First-principles data

MnCoP (P-62m) by DFT-PBE -> net moment 1.0 μB/atom; vs experimental value: MnCoP (Pnma): net moment = 1.01 μB/atom (from the magnetisation)
Rh2P (Fm-3m) by DFT-PBE -> net moment 0.0 μB/atom
La2MnVO6 (C2/m) by r²SCAN+rVV10 -> net moment 0.0 μB/atom
Ag3O4 (P2_1/c) by DFT-PBE -> net moment 0.0 μB/atom